We ran GGA-PBEsol on antifluorite Mg2Sn (space group Fm-3m, No. 225) (remark: doubtful: differences from other cells or methods may come from unequal k-meshes, smearings or other settings) and found that its G_H is 29.04 GPa, its E_VRH is 71.49 GPa, its elastic stiffness c11 is 80.77 GPa, its elastic stiffness c12 is 26.04 GPa, its elastic stiffness c44 is 30.21 GPa and its Voigt-Reuss-Hill Poisson ratio ν_VRH is 0.231. In the lab, Mg2Sn (Fm-3m) shows a shear modulus of 34.2 GPa (single crystal, isotropic average of measured single-crystal elastic constants), a C11 of 82.4 GPa (300 K), a C12 of 20.8 GPa (300 K) and a C44 of 36.6 GPa (300 K).
When Rb4I3F (space group Pm-3m) is calculated with PET-OMAD-S (machine-learned potential), the G_H is 6.41 GPa, the E_VRH is 16.35 GPa, the highest Gamma-point phonon wavenumber of the calculated cell is 97.76 cm-1, the Voigt-Reuss-Hill Poisson ratio ν_VRH is 0.276, the longitudinal acoustic velocity (polycrystalline average) is 2.438 km s⁻¹ and the transverse elastic wave velocity in the polycrystal is 1.357 km s⁻¹.
When VZn3 (space group Pm-3m) (at 2 GPa) is calculated with PET-OMAD-S (machine-learned potential), the G_H is 70.42 GPa, the E_VRH is 180.2 GPa, the elastic stiffness c11 is 202.7 GPa, the elastic stiffness c12 is 103.2 GPa, the elastic stiffness c44 is 88.86 GPa and the Voigt-Reuss-Hill Poisson ratio ν_VRH is 0.280.
When frankdicksonite (BaF2) (12 GPa) is calculated with GGA-PBEsol, the G_H is 24.43 GPa, the E_VRH is 68.47 GPa, the elastic stiffness c11 is 144.4 GPa, the elastic stiffness c12 is 101.4 GPa and the elastic stiffness c44 is 26.59 GPa. Experiment gives BaF2 (Fm-3m) at ambient pressure a Young's modulus of 65.8 GPa, a C12 of 40 GPa (300 K) and a C44 of 25.4 GPa (300 K). Experiment gives BaF2 (fluorite, Fm-3m) at ambient pressure a shear modulus of 25.1 GPa and a C11 of 89.15 GPa (single crystal, 300 K, ultrasonic).
We ran GGA-PBEsol on TlSe-type TlInTe2 (space group I4/mcm) and found that its G_H is 15.67 GPa, its E_VRH is 39.37 GPa, its elastic stiffness c11 is 40.59 GPa, its elastic stiffness c12 is 17.70 GPa and its elastic stiffness c13 is 16.73 GPa.
When Li1 S2 Y1 (space group R-3m, No. 166) is calculated with PET-OMAD-S (machine-learned potential), the G_H is 31.04 GPa, the E_VRH is 77.45 GPa, the highest Gamma-point phonon wavenumber of the calculated cell is 303.8 cm-1, the Voigt-Reuss-Hill Poisson ratio ν_VRH is 0.248, the longitudinal acoustic velocity (polycrystalline average) is 5.225 km s⁻¹ and the transverse elastic wave velocity in the polycrystal is 3.026 km s⁻¹.
We ran PET-OMAD-S (machine-learned potential) on CaCu5 (space group P6/mmm) and found that its G_H is 44.40 GPa, its E_VRH is 115.8 GPa, its elastic stiffness c11 is 144.1 GPa, its elastic stiffness c12 is 65.43 GPa, its elastic stiffness c13 is 71.57 GPa and its elastic stiffness c33 is 187.2 GPa.
When rocksalt LiBr is calculated with DFT-LDA, the G_H is 22.01 GPa, the E_VRH is 54.17 GPa, the elastic stiffness c11 is 62.60 GPa, the elastic stiffness c12 is 18.97 GPa and the elastic stiffness c44 is 22.14 GPa. Experiment gives it a shear modulus of 15.02 GPa (NaCl structure, polycrystal, 298 K, Voigt-Reuss-Hill average of single-crystal constants, from single-crystal elastic constants), a Young's modulus of 37.67 GPa (NaCl structure, polycrystal, 298 K, Voigt-Reuss-Hill average of single-crystal constants, from single-crystal elastic constants), a C11 of 39.4 GPa (single crystal, 298 K), a C12 of 18.8 GPa (rock salt, single crystal) and a C44 of 18.85 GPa (300 K).
We ran PET-OMAD-S (machine-learned potential) on thortveitite (Sc2Si2O7) (space group C2/m, No. 12) and found that its G_H is 69.76 GPa, its E_VRH is 183.3 GPa, its Voigt-Reuss-Hill Poisson ratio ν_VRH is 0.314, its longitudinal acoustic velocity (polycrystalline average) is 8.705 km s⁻¹, its transverse elastic wave velocity in the polycrystal is 4.534 km s⁻¹ and its Debye temperature from elastic constants is 669.5 K. Experiment gives it a Young's modulus of 229 GPa (beta (type C), ceramic, 300 K, nanoindentation).
When C2 Cs2 Pt1 (space group P-3m1, No. 164) is calculated with PET-OMAD-S (machine-learned potential), the G_H is 14.58 GPa, the E_VRH is 38.77 GPa, the elastic stiffness c11 is 35.76 GPa, the elastic stiffness c12 is 20.38 GPa, the elastic stiffness c13 is 10.35 GPa and the elastic stiffness c33 is 287.0 GPa.
When CuPt (space group P4/mmm) is calculated with PET-OMAD-S (machine-learned potential), the G_H is 62.52 GPa, the E_VRH is 169.7 GPa, the highest Gamma-point phonon wavenumber of the calculated cell is 231.1 cm-1, the Voigt-Reuss-Hill Poisson ratio ν_VRH is 0.357, the longitudinal acoustic velocity (polycrystalline average) is 4.166 km s⁻¹ and the transverse elastic wave velocity in the polycrystal is 1.963 km s⁻¹.
When Ba1 Ca3 S4 (space group Pm-3m, No. 221) is calculated with PET-OMAD-S (machine-learned potential), the G_H is 34.02 GPa, the E_VRH is 84.61 GPa, the highest Gamma-point phonon wavenumber of the calculated cell is 283.3 cm-1, the E_mix (ref. CaS and BaS, both Fm-3m) is 111.1 meV/atom, the Voigt-Reuss-Hill Poisson ratio ν_VRH is 0.243 and the longitudinal acoustic velocity (polycrystalline average) is 5.632 km s⁻¹.
We ran PET-OMAD-S (machine-learned potential) on As3 B4 N1 (space group P-43m, No. 215) and found that its G_H is 135.5 GPa, its E_VRH is 322.3 GPa, its highest Gamma-point phonon wavenumber of the calculated cell is 830.0 cm-1, its E_mix (ref. BN and BAs, both F-43m) is 427.3 meV/atom, its Voigt-Reuss-Hill Poisson ratio ν_VRH is 0.189 and its empirically estimated Vickers hardness is 20.47 GPa.
We ran GGA-PBEsol on CsAu (space group Pm-3m) and found that its G_H is 8.22 GPa, its E_VRH is 20.89 GPa, its elastic stiffness c11 is 22.29 GPa, its elastic stiffness c12 is 11.61 GPa and its elastic stiffness c44 is 10.98 GPa.
When wurtzite AlN (space group P63mc) is calculated with GGA-PBEsol, the G_H is 119.2 GPa, the E_VRH is 298.9 GPa, the elastic stiffness c11 is 379.9 GPa, the elastic stiffness c12 is 137.4 GPa and the elastic stiffness c13 is 107.3 GPa. When it is measured, the shear modulus is 137 GPa (ceramic, 298 K), the Young's modulus is 320 GPa (ceramic, hot isostatically pressed), the C11 is 410.5 GPa (single crystal, 300 K), the C12 is 148.4 GPa (wurtzite) and the C13 is 99 GPa (wurtzite, 298 K).
When rocksalt BaTe is calculated with PET-OMAD-S (machine-learned potential), the G_H is 15.68 GPa, the E_VRH is 40.08 GPa, the elastic stiffness c11 is 72.89 GPa, the elastic stiffness c12 is 8.63 GPa, the elastic stiffness c44 is 9.27 GPa and the highest Gamma-point phonon wavenumber of the calculated cell is 98.98 cm-1.
When InGaN2 (space group P3m1) (-1% biaxial strain in the (0001) plane) is calculated with GGA-PBEsol, the G_H is 71.72 GPa, the E_VRH is 187.8 GPa, the elastic stiffness c11 is 261.9 GPa, the elastic stiffness c12 is 117.6 GPa and the elastic stiffness c13 is 98.82 GPa.
When Ge1 S1 Se1 Sn1 (space group R3m, No. 160) is calculated with PET-OMat-S (machine-learned potential), the G_H is 20.87 GPa, the E_VRH is 52.02 GPa, the elastic stiffness c11 is 76.22 GPa, the elastic stiffness c12 is 21.84 GPa, the elastic stiffness c13 is 23.95 GPa and the elastic stiffness c33 is 35.80 GPa.
When Ag1 Ir2 Rh1 (space group P3m1, No. 156) is calculated with PET-OMat-S (machine-learned potential), the G_H is 87.69 GPa, the E_VRH is 231.0 GPa, the elastic stiffness c11 is 398.9 GPa, the elastic stiffness c12 is 148.5 GPa, the elastic stiffness c13 is 123.2 GPa and the elastic stiffness c33 is 322.6 GPa.
When Al2 As2 In1 N1 (space group I-4m2, No. 119) is calculated with GGA-PBE, the G_H is 36.13 GPa, the E_VRH is 94.14 GPa, the elastic stiffness c11 is 139.6 GPa, the elastic stiffness c12 is 61.76 GPa, the elastic stiffness c13 is 60.02 GPa and the elastic stiffness c33 is 91.05 GPa.
When F2 H1 Li1 (space group R-3m, No. 166) is calculated with PET-OMAD-S (machine-learned potential), the G_H is 21.64 GPa, the E_VRH is 56.76 GPa, the elastic stiffness c11 is 70.13 GPa, the elastic stiffness c12 is 20.45 GPa, the elastic stiffness c13 is 30.01 GPa and the elastic stiffness c33 is 205.4 GPa.
When B4 MgS is calculated with PET-OMAD-S (machine-learned potential), the G_H is 15.41 GPa, the E_VRH is 42.33 GPa, the elastic stiffness c11 is 78.73 GPa, the elastic stiffness c12 is 48.26 GPa, the elastic stiffness c13 is 44.78 GPa and the elastic stiffness c33 is 69.56 GPa.
When NiCuGa (space group P3m1) is calculated with PET-OMat-S (machine-learned potential), the G_H is 37.56 GPa, the E_VRH is 102.7 GPa, the elastic stiffness c11 is 173.7 GPa, the elastic stiffness c12 is 107.1 GPa, the elastic stiffness c13 is 89.77 GPa and the elastic stiffness c33 is 245.7 GPa.
We ran GGA-PBEsol on Ge1 O2 (space group I4_1/amd, No. 141) and found that its G_H is 89.20 GPa, its E_VRH is 230.1 GPa, its relative energy (rutile phase = 0) is 73.02 meV/atom, its Voigt-Reuss-Hill Poisson ratio ν_VRH is 0.290 and its longitudinal acoustic velocity (polycrystalline average) is 7.396 km s⁻¹. Experimentally, Ge1 O2 (amorphous) has a Poisson's ratio of 0.192. Experimentally, Ge1 O2 (amorphous, vitreous) has a Young's modulus of 43.3 GPa (298 K). Experimentally, Ge1 O2 (rutile, P42/mnm) has a shear modulus of 150.9 GPa (293 K, Hill average of single-crystal elastic constants, ultrasonic pulse) and a longitudinal speed of sound of 8.56 km/s (293 K, Hill average of single-crystal elastic constants, ultrasonic pulse).
We ran DFT-LDA on metacinnabar (HgS) and found that its G_H is 16.16 GPa, its E_VRH is 44.87 GPa, its elastic stiffness c11 is 78.02 GPa, its elastic stiffness c12 is 61.28 GPa, its elastic stiffness c44 is 25.06 GPa and its Voigt-Reuss-Hill Poisson ratio ν_VRH is 0.388. Experiment gives HgS (F-43m) a C11 of 81.3 GPa (β, 300 K), a C12 of 62.2 GPa (cubic) and a C44 of 26.4 GPa (β, 300 K).
When Ge1 Ru1 Ti1 (space group P4/nmm, No. 129) is calculated with PET-MAD-S 1.6 (machine-learned potential), the G_H is 75.55 GPa, the E_VRH is 194.2 GPa, the elastic stiffness c11 is 229.8 GPa, the elastic stiffness c12 is 98.49 GPa, the elastic stiffness c13 is 103.8 GPa and the elastic stiffness c33 is 292.9 GPa.
We ran PET-OMAD-S (machine-learned potential) on Mo1 Ni1 Ru2 (space group P-6m2, No. 187) and found that its G_H is 106.5 GPa, its E_VRH is 282.9 GPa, its elastic stiffness c11 is 419.7 GPa, its elastic stiffness c12 is 218.3 GPa, its elastic stiffness c13 is 176.9 GPa and its elastic stiffness c33 is 479.1 GPa.
We ran PET-OMAD-S (machine-learned potential) on N1 Sc4 Se3 (space group Pm-3m, No. 221) and found that its G_H is 59.83 GPa, its E_VRH is 150.4 GPa, its highest Gamma-point phonon wavenumber of the calculated cell is 327.8 cm-1, its Voigt-Reuss-Hill Poisson ratio ν_VRH is 0.257, its longitudinal acoustic velocity (polycrystalline average) is 6.005 km s⁻¹ and its transverse elastic wave velocity in the polycrystal is 3.434 km s⁻¹.
We ran GGA-PBEsol on Cs2ICl (space group P4/mmm) and found that its G_H is 8.75 GPa, its E_VRH is 21.86 GPa, its highest Gamma-point phonon wavenumber of the calculated cell is 92.70 cm-1, its Voigt-Reuss-Hill Poisson ratio ν_VRH is 0.249, its longitudinal acoustic velocity (polycrystalline average) is 2.442 km s⁻¹ and its transverse elastic wave velocity in the polycrystal is 1.412 km s⁻¹.
When C1 Ge1 (space group R-3m, No. 166) (biaxially strained by -2.4% in the (0001) plane) is calculated with GGA-PBEsol, the G_H is 131.4 GPa, the E_VRH is 322.1 GPa, the elastic stiffness c11 is 435.9 GPa, the elastic stiffness c12 is 108.5 GPa, the elastic stiffness c13 is 55.88 GPa and the elastic stiffness c33 is 450.6 GPa.
When O1 Zn1 (space group F-43m, No. 216) (biaxially strained by +1.5% in the (001) plane) is calculated with GGA-PBEsol, the G_H is 39.32 GPa, the E_VRH is 108.0 GPa, the E_strain is 1.284 meV/atom, the mean in-plane normal stress in the tension-positive convention is 1.414 GPa and the Voigt-Reuss-Hill Poisson ratio ν_VRH is 0.374. In experiments on unstrained O1 Zn1 (P63mc), the Young's modulus is 123 GPa and the Poisson's ratio is 0.345 (isotropic average of measured elastic constants). In experiments on unstrained O1 Zn1 (wurtzite, P63mc), the shear modulus is 45 GPa.
We ran GGA-PBEsol on Ba1 Cu2 Se2 (space group I4/mmm, No. 139) and found that its G_H is 24.74 GPa, its E_VRH is 65.93 GPa, its elastic stiffness c11 is 121.7 GPa, its elastic stiffness c12 is 26.54 GPa and its elastic stiffness c13 is 47.31 GPa.